At the r²SCAN+rVV10 level, monoclinic ordered In0.5Ga0.5Te0.25Se0.5S0.25 in Cm shows a volume per atom of 27.8 Å³/atom.

According to r²SCAN+rVV10, rhombohedral SrPb3S4 in R-3m (uniaxial [1-100] strain of +1%) has a volume per atom of 26.7 Å³/atom.

At the DFT-r2SCAN level, trigonal ordered W0.5Mo0.5SiC2 in P3m1 (uniaxial [0001] strain of -1%) shows a volume per atom of 11.4 Å³/atom.

According to DFT (LDA), orthorhombic In2Ga4PAs5 in Pmm2 (uniaxial [001] strain of -1.2%) has a volume per atom of 23.4 Å³/atom.

According to HSE12+SOC, Ta3Nb3CN2 in P3m1 has a volume per atom of 13.5 Å³/atom.

According to DFT-HSE06, SnO2 in Ama2 has a volume per atom of 23.5 Å³/atom. In the lab, SnO2 (P42/mnm) shows a volume of 11.97 Å³/atom (diffraction).

At the GFN1-xTB (tight binding) level, rock-salt TiC in Fm-3m (+1.5% uniaxial strain along [110]) shows a volume per atom of 9.9 Å³/atom. Experiment gives unstrained TiC (Fm-3m) a volume of 10.13 Å³/atom (diffraction).

According to DFT-r2SCAN, cubic BAs in Fm-3m has a volume per atom of 12.2 Å³/atom. In experiments on BAs (F-43m), the volume is 13.63 Å³/atom (diffraction).